Simulation summary

the (100) HfZrO4 surface in Pmmn (5.4 Å slab) was studied in PBEsol, where its electron affinity equals 2.2 eV.
The (001) surface of rutile MgF2 in P42/mnm (4.6 Å film) was studied in rVV10, where its electron affinity equals 2.3 eV.
the (11-20) Ga2Al2As3Sb surface in R3m (4.2 Å slab) was studied in LDA, where its electron affinity equals 3.8 eV.
Within PBE, the (11-20) ZnHgSeTe surface in R3m (6.6 Å slab) is found to have an electron affinity of 4.2 eV.
the (010) SnPb2Mg3Se6 surface in C2/m (12.4 Å slab) was studied in PBE, where its electron affinity equals 3.5 eV.
the (110) Si surface (H-terminated 15.4 Å slab) was studied in optB88-vdW, where its electron affinity equals 3.9 eV.
Within PBE, the (100) CdSb2 surface in Pna21 (22.7 Å slab) is found to have an electron affinity of 3.7 eV.
the (110) half-Heusler ScAuSn surface (9.2 Å slab) was studied in HSE06, where its electron affinity equals 3.9 eV.
the (001) alpha-cristobalite SiO2 surface in P41212 (7.1 Å slab) was studied in PW91, where its electron affinity equals 4.7 eV. When SiO2 (amorphous) is measured, the electron affinity is 0.9 eV (300 K, approximate).
A two-dimensional crystal of Bi3SbSe2Te4 in Cm (1 layer thick) was studied in PBE+D3(BJ) (remark: doubtful), where its electron affinity equals 4.7 eV.
Within HSE06, the (10-10) MgZnSe2 surface in P63mc (10.8 Å slab) is found to have an electron affinity of 4.0 eV.
Within PBE, a two-dimensional crystal of HfSSe is found to have an electron affinity of 5.0 eV.
A sheet of InGaSe2 in R3m (2 layers) was studied in PBEsol+D3(BJ) (remark: doubtful), where its electron affinity equals 4.1 eV.
Within LDA, a two-dimensional crystal of rhombohedral MoS2 (1 layer thick) is found to have an electron affinity of 4.2 eV. Experiment gives MoS2 (P63/mmc) an electron affinity of 4 eV.
Within RPBE+D3, a two-dimensional crystal of Sb2Te3 in R-3m (2 ML) is found to have an electron affinity of 4.1 eV.
Within rSCAN, a sheet of ZrTiPt2Se4Te4 (remark: doubtful) is found to have an electron affinity of 4.6 eV.
the (11-20) InGaNAs surface in R3m (7.4 Å slab) was studied in PBE, where its electron affinity equals 4.4 eV.
Within HSE06@PBE, the (001) Na4SnS4 surface in P-421c (13.9 Å slab) is found to have an electron affinity of 3.6 eV.
A (101)-cut slab of HfO2 (around 9 angstroms thick, outermost oxygen swapped out for selenium) was studied in HSE06@PBE, where its electron affinity equals 3.9 eV.
A two-dimensional crystal of Al5GaSe4S2 was studied in PBE (remark: doubtful), where its electron affinity equals 4.0 eV.
the (001) BaSiN2 surface in Cmce (7.7 Å slab) was studied in PBE, where its electron affinity equals 1.4 eV.
the (11-20) Ge3SSeTe surface in P3m1 (6.0 Å slab) was studied in PBEsol, where its electron affinity equals 4.2 eV.
The (100) surface of In2O3 in Pbcn (16.0 Å film) was studied in HSE06@PBE, where its electron affinity equals 4.8 eV. Experimentally, In2O3 (Ia-3) has an electron affinity of 4.5 eV.
Within LDA, the (10-10) wurtzite AlP surface (10.0 Å slab) is found to have an electron affinity of 4.1 eV.
Within SCAN, a two-dimensional crystal of Zr2SnPtSe8 is found to have an electron affinity of 5.1 eV.
The (10-10) surface of In6PN5 in P31m (5.5 Å film) was studied in r²SCAN, where its electron affinity equals 4.3 eV.
Within r²SCAN, the (010) monoclinic KO3Cl surface (11.2 Å slab) is found to have an electron affinity of 1.3 eV.
A (110)-cut slab of ThSiO4 (around 13 angstroms thick, outermost oxygen swapped out for selenium) was studied in PBEsol, where its electron affinity equals 3.9 eV.
the (001) rock-salt MgS surface (10.4 Å slab) was studied in LDA, where its electron affinity equals 3.2 eV.
Within r2SCAN+D3(BJ), a two-dimensional crystal of CdI2-type MgI2 in P-3m1 (2 ML) is found to have an electron affinity of 2.5 eV.
Within HSE06@PBE, the (110) zinc-blende CdS surface in F-43m (8.4 Å slab) is found to have an electron affinity of 4.2 eV. In the lab, CdS (P63mc) shows an electron affinity of 4.8 eV (single crystal, photoemission).
Within PBEsol, the (010) PtPdSe4 surface in P21/c (8.9 Å slab) is found to have an electron affinity of 4.5 eV.